Calculated properties

We ran PBEsol on bcc Ta (ε_biax = +3% in the (001) plane, all other strains zero) and found that its basal-plane ρ_e-ph at 300 K is 16.90 μΩ·cm, its ρ_c (phonon-limited, 300 K) is 15.88 μΩ·cm, its λ_e-ph is 1.078 and its electronic mean free path at T = 300 K is 2.980 nm. As measured, unstrained Ta (Im-3m) has an electron–phonon coupling constant of 0.69 (empirical, from tunnelling, Tc and specific heat). As measured, unstrained Ta (bcc, Im-3m) has a resistivity of 12.5 μΩ cm (293 K) and a resistivity of 12.4 μΩ cm (293 K). We ran optB86b-vdW on 2H-SnS2 (P-3m1) (+1% biaxial strain in the (0001) plane) and found that its m_e* is 0.40 m_e. When BPSe₄ (I4̄) is calculated with PBE, the atomic volume is 24 Å³ per atom. When rock-salt HfN (Fm-3m) (+1.2% biaxial strain in the (110) plane) is calculated with r2SCAN, the density of electronic states g(E) within roughly 0.2 eV on either side of the Fermi level is 0.302 states/eV per atom, the average electron speed at the Fermi level is 10.86 10⁵ m/s, the ħω_p (directional average) is 9.188 eV, the orientation-averaged ρλ product is 6.680 10⁻¹⁶ Ω m², the E_strained − E_unstrained is 5.538 meV/atom and the mean in-plane stress (negative in compression) is 6.160 GPa. Experiment gives HfN (Fm-3m) a plasma energy of 8.09 eV (film, 295 K, Drude-Lorentz fit to published optical spectra). We ran r2SCAN on NiAl₂ (P3̄m1) and found that its formation energy from the elements is -0.3 eV atom⁻¹. When Li₂PdO₂ (Immm) (-2.25% [010] uniaxial strain, lateral dimensions fixed) is calculated with PBE0@PBE, the calculated lowest direct bandgap is 4.400 eV. When TaMoC₂ (P3̄m1) is calculated with LDA, the Debye temperature from elastic constants is 632.8 K. When InGa2AlAs4 (P-42m) is calculated with PBEsol, the bulk modulus K is 66 GPa. When TiWRuCu (P4mm) is calculated with MACE-MPA-0 (machine-learned potential), the single-crystal elastic constant C44 is 86.11 GPa, the ν_VRH is 0.348, the polycrystalline longitudinal sound velocity is 5.095 km s⁻¹, the transverse elastic wave velocity in the polycrystal is 2.460 km s⁻¹ and the Debye temperature from elastic constants is 338.2 K. We ran AM05 on tetragonal PtS (ε_biax = -3% in the (001) plane, all other strains zero) and found that its E_strained − E_unstrained is 29.64 meV/atom and its mean in-plane stress (negative in compression) is -9.181 GPa. We ran LDA on tetragonal PbTiO3 (P4mm) (at 5 GPa) and found that its calculated band-gap energy is 1.5 eV. We ran LDA on HfPd2In (Fm-3m) and found that its formation energy from the elements is -0.7 eV atom⁻¹. We ran PBE on LuAuGe (P63mc) and found that its atomic volume is 20 Å³ per atom. As measured, it has a volume of 19.68 Å³/atom (diffraction). We ran r2SCAN on WIr2Cu (P4/mmm) and found that its density of electronic states g(E) within roughly 0.2 eV on either side of the Fermi level is 0.744 states/eV per atom, its average electron speed at the Fermi level is 5.501 10⁵ m/s, its shear modulus (VRH average) is 134.0 GPa, its modulus of elasticity (Hill average) is 347.1 GPa, its single-crystal elastic constant C11 is 516.5 GPa and its single-crystal elastic constant C12 is 133.1 GPa. We ran PET-OMAD-S (machine-learned potential) on Ru₃Pd (Pm3̄m) and found that its formation energy from the elements is 0.3 eV atom⁻¹. We ran optB88-vdW on cubic Laves phase LaAl₂ and found that its formation energy from the elements is -0.5 eV atom⁻¹. Experimentally, LaAl2 (Fd-3m) has a formation enthalpy of -150.62 kJ/mol (298 K). We ran AM05 on WGeSi (I4mm) and found that its atomic volume is 14 Å³ per atom. We ran r2SCAN on rock-salt PbSe and found that its m_e* is 0.15 m_e. Experimentally, PbSe (Fm-3m) has an electron mass of 0.3 m_e (average weighted mass). When Al (Fm-3m) (+1.6% biaxial strain in the (111) plane) is calculated with PBE, the density of electronic states g(E) within roughly 0.2 eV on either side of the Fermi level is 0.395 states/eV per atom, the average electron speed at the Fermi level is 14.82 10⁵ m/s, the ħω_p (directional average) is 12.47 eV, the basal-plane Drude plasma energy ħω_p is 12.62 eV, the Drude plasma energy ħω_p along the c axis is 12.14 eV and the orientation-averaged ρλ product is 5.026 10⁻¹⁶ Ω m². In experiments on unstrained Al (Fm-3m), the plasma energy is 15.3 eV (Drude fit to optical data), the plasma energy is 12.3 eV (Drude fit to optical data), the plasma energy is 14.98 eV and the product of resistivity and mean free path is 7.6 10⁻¹⁶ Ω m² (single crystal, by Fuchs' model, residual resistivity against thickness). We ran PET-OMAD-S (machine-learned potential) on MoP (P6̄m2) (remark: without LO-TO splitting) and found that its highest phonon wavenumber at q = 0 (without LO–TO splitting) is 402 cm-1. Measurements on it find a highest zone-centre phonon of 409 cm⁻¹ (single crystal, Raman at room temperature). We ran PBEsol on D022 TiAl3 (I4/mmm) (at 6 GPa) and found that its cell length a is 3.755 Å, its lattice parameter c is 8.411 Å, its ρ_calc is 3.607 g cm⁻³, its nearest-neighbor distance averaged over all atoms is 2.655 Å, its shortest bond length from Al to its first coordination sphere is 2.655 Å and its maximum first-shell bond length around aluminum is 2.819 Å. Measurements on TiAl3 (tetragonal, I4/mmm) at ambient pressure find a = 3.849 Å. Measurements on TiAl3 (I4/mmm) at ambient pressure find a density of 3.4 g/cm³. When CsCl (F4̄3m) is calculated with PBEsol, the formation energy from the elements is -1.9 eV atom⁻¹. Experimentally, CsCl (B2, Pm-3m) has a formation enthalpy of -432.9 kJ/mol (298 K). We ran PBEsol on ZnO (F4̄3m) (uniaxial strain ε = -1.5% along [111]) and found that its bulk modulus K is 150 GPa. As measured, unstrained ZnO (4-coordinated) has a bulk modulus of 142.6 GPa. We ran PBEsol on RuGa (Pm-3m) (on the lattice of RuSi) and found that its nearest-neighbor distance averaged over all atoms is 2.520 Å and its average distance from the Ga site to its 8 nearest neighbors is 2.520 Å. When NbTiCN (P3m1) (using the NbMoCN cell parameters) is calculated with r2SCAN, the density of electronic states g(E) within roughly 0.2 eV on either side of the Fermi level is 0.526 states/eV per atom, the average electron speed at the Fermi level is 3.154 10⁵ m/s, the ħω_p (directional average) is 4.155 eV, the basal-plane Drude plasma energy ħω_p is 4.562 eV, the Drude plasma energy ħω_p along the c axis is 3.189 eV and the orientation-averaged ρλ product is 10.86 10⁻¹⁶ Ω m². When Sr2Si (Pnma) is calculated with LDA, the calculated lowest direct bandgap is 0.158 eV. We ran r2SCAN on CuAl₃ (I4/mmm) and found that its density of electronic states g(E) within roughly 0.2 eV on either side of the Fermi level is 0.339 states/eV per atom and its average electron speed at the Fermi level is 12.38 10⁵ m/s. We ran PBEsol on AlB₂N₂P (I4̄m2) and found that its lowest optical phonon frequency at Γ (imaginary shown as negative) is 277.8 cm-1. We ran rSCAN on half-Heusler ScAuSn and found that its atomic volume is 23 Å³ per atom. Measurements on ScAuSn (F-43m) find a volume of 22.04 Å³/atom (diffraction). We ran PBE on TaV (Pm-3m) and found that its density of electronic states g(E) within roughly 0.4 eV on either side of the Fermi level is 1.533 states/eV per atom. We ran r2SCAN on ordered Sn₀.₅Si₀.₅O₂ (I4̄) (-3.6% [001] uniaxial strain, lateral dimensions fixed) and found that its nearest-neighbor distance averaged over all atoms is 1.677 Å, its shortest bond length from Si to its first coordination sphere is 1.625 Å and its maximum first-shell bond length around silicon is 1.625 Å. When AlB2-type TaB2 (P6/mmm) is calculated with PET-OMAD-S (machine-learned potential), the atomic volume is 9 Å³ per atom. When it is measured, the volume is 8.98 Å³/atom (diffraction).